Task: estimate the r²SCAN result for AuCuAg2 (P4/mmm).
Answer: V/N 15.9 Å^3/atom

Task: estimate the PET-OMat-S (machine-learned potential) result for Cd3SSeTe (Imm2).
Answer: V/N 30.6 Å^3/atom

Q: What does HSE06 give for PtCu3 (Fmmm)?
A: The V/N is 12.8 Å^3/atom.

Task: estimate the PBEsol result for Au2Al2STe3 (P1).
Answer: V/N 26.3 Å^3/atom

Task: estimate the r²SCAN result for Mg3STe2 (Imm2).
Answer: V/N 29.5 Å^3/atom

Task: estimate the HSE06 result for Mg4ZnNi3O8 (P-6m2).
Answer: V/N 11.0 Å^3/atom

Q: What does OFR2 give for Mn4Cr3Ru (Pmmm) (remark: doubtful)?
A: The V/N is 12.3 Å^3/atom.

Task: estimate the r²SCAN result for LiScRu2O6 (Pmc21).
Answer: V/N 10.0 Å^3/atom

Q: What does PET-OMat-S (machine-learned potential) give for Ca4Pd4AsP3 (Fmm2)?
A: The V/N is 20.8 Å^3/atom.

Q: What does r²SCAN give for WMoRu5Ir (Amm2)?
A: The V/N is 14.1 Å^3/atom.

Q: What does r²SCAN give for Mg5RhHg (C2/m)?
A: The V/N is 20.1 Å^3/atom.

Q: What does PET-OMat-S (machine-learned potential) give for Mo3W3Si2 (R32)?
A: The V/N is 15.0 Å^3/atom.

Task: estimate the r²SCAN result for Sr2TeSe5 (Cmm2).
Answer: V/N 27.2 Å^3/atom

Q: What does HSE06 give for Ca4PbGeO8 (Cmmm)?
A: The V/N is 13.2 Å^3/atom.

Task: estimate the r²SCAN result for Y3PtIn5 (P-62m).
Answer: V/N 24.0 Å^3/atom

Q: What does PBEsol give for NbFeNiGa (I-4m2)?
A: The V/N is 12.7 Å^3/atom.

Task: estimate the r²SCAN result for Y4LuP5 (I4/m).
Answer: V/N 22.6 Å^3/atom

Q: What does r²SCAN give for Rb4K2AsBi (P3m1)?
A: The V/N is 45.8 Å^3/atom.

Task: estimate the HSE06 result for CsRb3Na2As2 (P3m1).
Answer: V/N 37.8 Å^3/atom

Q: What does MS2 give for Ta3Nb3Pt2 (R32)?
A: The V/N is 17.1 Å^3/atom.

Task: estimate the PBEsol result for beta-NaS.
Answer: V/N 21.6 Å^3/atom
In the lab, NaS (R-3m) shows a volume of 26.23 Å³/atom (diffraction).

Q: What does r²SCAN give for TaRu2In (P4/mmm)?
A: The V/N is 16.1 Å^3/atom.

Q: What does r²SCAN give for Ba3Mg4Au4 (Immm)?
A: The V/N is 27.1 Å^3/atom.

Task: estimate the PBEsol result for Ti2VMo2 (R-3m).
Answer: V/N 15.0 Å^3/atom